First-principles data

When Rh in Fm-3m is calculated with optB88-vdW, the atomic volume is 14.0 Å³/atom. When it is measured, the volume is 13.75 Å³/atom (diffraction).

We ran DFT-PBEsol on ordered Cd₀.₅Zn₀.₅S in P3m1 and found that its atomic volume is 21.9 Å³/atom.

When Al₅InGa₂Sb₂As₆ in Pm (uniaxial strain ∥ [010]: +1%) is calculated with DFT-PBEsol, the atomic volume is 25.1 Å³/atom.

When zinc-blende ZnS in F-43m (+1.5% biaxial strain in the (110) plane) is calculated with PET-OMat-S (machine-learned potential), the atomic volume is 20.6 Å³/atom. Experimentally, unstrained ZnS (F-43m) has a volume of 20.51 Å³/atom (diffraction).